Within r2SCAN, NbRh in P4/mmm (remark: without LO-TO splitting) is found to have a highest optical phonon frequency at Γ of 220 cm^-1.

Within PET-OMAD-S (machine-learned potential), C<sub>2</sub>NbTa<sub>2</sub> in R-3m is found to have a mean atomic volume of 13 Å3/atom.

Within PBEsol, InN<sub>5</sub>Sc<sub>2</sub>Y<sub>2</sub> in C2/m is found to have a lowest zone-center optical phonon frequency (negative if imaginary) of 95.56 cm^-1.

Within PET-OMAD-S (machine-learned potential), B<sub>2</sub>Ga<sub>2</sub>InP<sub>5</sub> in R3m is found to have a ΔE<sub>f</sub> of -0.1 eV/atom.

HfTe<sub>4</sub> in P4/mcc was studied in r2SCAN, where its ρ<sub>calc</sub> equals 7.095 g/cm^3, its average nearest-neighbor distance equals 2.922 Å, its a-axis length equals 6.634 Å, its lattice parameter c equals 7.328 Å and its mean Hf-site bond distance (CN = 8) equals 2.982 Å.

Within DD-r²SCANH, Au<sub>2</sub>S in Pn-3m (ε = +1.6% along [111], all other strain components zero) is found to have a calculated lowest direct band-gap energy E<sub>dir</sub> of 3.227 eV.

MnVFe10 in C2/m was studied in PBEsol+DMFT, where its max. long-lived d moment (PM state) equals 2.243 μ_B and its max. instantaneous d moment equals 2.823 μ_B.

Experimentally, O4TaY (P2/c) has an optical gap of 5.1 eV (at an unstated temperature, from absorption and luminescence, on a powder). Within CAM-B3LYP, M'-type O<sub>4</sub>TaY ((100) biaxial strain, ε = -2%) is found to have a calculated bandgap of 8.8 eV.

ClNa<sub>2</sub>O<sub>6</sub>Sc in R-3 was studied in MACE-MPA-0 (machine-learned potential) (remark: without LO-TO splitting), where its highest optical phonon frequency at Γ equals 613 cm^-1.

Within GW (G0W0@PBEsol), AlAu<sub>3</sub> in Pm-3m is found to have a calculated bandgap of 0.0 eV.

In experiments on O3Sc2 (Ia-3), the volume is 11.80 Å³/atom (diffraction). Within PBEsol, O<sub>3</sub>Sc<sub>2</sub> in Immm is found to have a mean atomic volume of 12 Å3/atom.

Within PBEsol, Ge<sub>4</sub>Ta<sub>3</sub>TiZr<sub>4</sub> in I-42m is found to have a bulk modulus of 158 GPa.

Within CAM-B3LYP, AsCdSbSn in I2<sub>1</sub>2<sub>1</sub>2<sub>1</sub> is found to have a mean atomic volume of 31 Å3/atom.

Ge<sub>4</sub>SiSn in Imm2 (under an applied pressure of 3 GPa) was studied in optB88-vdW, where its mean atomic volume equals 24 Å3/atom.

Within TPSS, RuCo2Ga in Fm-3m is found to have a mean atomic volume of 12 Å3/atom.

Within r2SCAN, Hg<sub>3</sub>SnTe<sub>5</sub>Zn in R3m (remark: without LO-TO splitting) is found to have a highest optical phonon frequency at Γ of 167 cm^-1.

ordered Mg<sub>0.4</sub>Zn<sub>0.6</sub>Te in I-4m2 was studied in WC, where its calculated lowest direct band-gap energy E<sub>dir</sub> equals 1.673 eV.

Ag2In2Se3S in Pm was studied in LAK, where its calculated bandgap equals 0.0 eV.

monoclinic As1 Br2 Sb1 Sr4 in No. 10 was studied in r2SCAN, where its mean atomic volume equals 35 Å3/atom.

AgAl2AsTe2 in I-4m2 was studied in PET-MAD-S 1.6 (machine-learned potential), where its bulk modulus equals 52 GPa.

ordered Cs<sub>0.5</sub>Li<sub>0.5</sub>Br in P4/mmm was studied in PBEsol (remark: doubtful: the cell and its end members may not have kept one structure), where its mixing energy relative to LiBr and CsBr in the Fm-3m structure equals 270.1 meV per atom.

Within HSE12s+SOC, Cu<sub>2</sub>HfS<sub>4</sub>Zn in I-42m ((001) biaxial strain, ε = +0.8%) is found to have a calculated bandgap of 2.5 eV.

In the lab, unstrained CdIn2O4 (Fd-3m) shows a volume of 13.75 Å³/atom (diffraction). spinel CdIn2O4 in Fd-3m (-0.5% uniaxial strain along [001]) was studied in PET-OMat-S (machine-learned potential), where its mean atomic volume equals 15 Å3/atom.

Within PBEsol, NbB2 in I41/amd is found to have a ρ<sub>0λ</sub> along c of 6.545 10⁻¹⁶ Ω m².